First-principles data

[PBEsol on HSE06 bands + spin-orbit coupling] ZnSiN₂ in #160, (112̄0) biaxial strain, ε = +1.5%: orientation-averaged electron mobility at 300 K = 707.6 cm2/V·s, average in-plane electron mobility at 300 K (strain plane) = 652.5 cm2/V·s, mobility of electrons along the normal to the strained plane at T = 300 K = 817.6 cm2/V·s, μ_p at 300 K (isotropic average) = 59.70 cm2/V·s, in-plane averaged hole mobility μ_h (strained plane, T = 300 K) = 22.77 cm2/V·s, p-type carrier mobility at 300 K, perpendicular to the plane of applied strain = 133.6 cm2/V·s
[DFT (PBEsol)] Pb₂SnS₃ in #139: mass density = 6.965 g/cm3, average nearest-neighbor distance = 2.890 Å, a-axis lattice constant = 4.136 Å, c-axis length = 17.55 Å, average of the 6 shortest interatomic distances from the S site = 2.925 Å
[MS2] B2NP in P-4m2, -1.5% biaxial strain in the (001) plane, other dimensions held: harmonic average of the effective mass of holes over crystal directions = 0.341 mₑ
[DFT (PBEsol)] ordered Ga₀.₅Al₀.₅N in #160, uniaxial [11̄00] strain of +0.5%: incompressibility = 193 GPa
[DFT (LDA)] SrHCl in #129: theoretical band-gap energy = 3.53 eV
[DFT (PBEsol)] zinc-blende InP in F-43m, -1.5% uniaxial strain along [111] (remark: without LO-TO splitting): ω_max(Γ) = 301 cm^-1 [expt.: InP (F-43m): highest zone-centre phonon = 304 cm⁻¹ (at room temperature, by Raman scattering, on a single crystal)]
[DFT (PBEsol)] ordered Cs₀.₅Na₀.₅I in #123: incompressibility = 12 GPa
[DFT (PBEsol)] KLiTe in P4/nmm: elastic tensor component C44 = 10.82 GPa, polycrystalline Poisson's ratio ν (Hill average) = 0.251, longitudinal sound speed in the polycrystalline material = 3.397 km/s, aggregate shear-wave velocity V_S = 1.960 km/s, Debye temperature from elastic constants = 210.6 K
[PET-MAD-S 1.6 (machine-learned potential)] GaN: elastic tensor component C44 = 93.67 GPa, polycrystalline Poisson's ratio ν (Hill average) = 0.257, empirically predicted hardness H_V = 16.53 GPa, longitudinal sound speed in the polycrystalline material = 7.398 km/s, aggregate shear-wave velocity V_S = 4.231 km/s, Debye temperature from elastic constants = 622.4 K [expt.: C44 = 105 GPa (298 K), Poisson's ratio = 0.23 (biaxial strain, survey of literature data, x-ray lattice strain), Knoop hardness = 10.8 GPa (wurtzite, 300 K), longitudinal speed of sound = 8 km/s (wurtzite), transverse speed of sound = 4.444 km/s (single crystal, average of measured single-crystal elastic constants), Debye temperature = 600 K (wurtzite)]
[DFT (PBEsol)] LiBeSb in #129 (remark: without LO-TO splitting): ω_max(Γ) = 490 cm^-1
[DFT (PBEsol)] TaN in P63mc: average volume per atom = 12.8 Å^3/atom [expt.: TaN (P6/mmm): volume = 11.28 Å³/atom (diffraction)]
[DFT (r2SCAN)] hexagonal TaB₂, uniaxial [112̄0] strain of -1.2%: average volume per atom = 9.1 Å^3/atom [expt.: unstrained TaB2 (P6/mmm): volume = 8.93 Å³/atom (diffraction)]
[DFT (LDA)] antifluorite Rb₂S in #225, at 2 GPa: theoretical minimum vertical band gap = 2.726 eV
[DFT (PBEsol)] GaBP2 in P3m1, -2% biaxial strain in the (0001) plane: Debye temperature from elastic constants = 604.7 K
[WC] breithauptite (NiSb) in P63/mmc, at 5 GPa: theoretical band-gap energy = 0.00 eV
[GW (G0W0@PBE)] antifluorite Li2Se in Fm-3m, +1% biaxial strain in the (111) plane: theoretical band-gap energy = 4.48 eV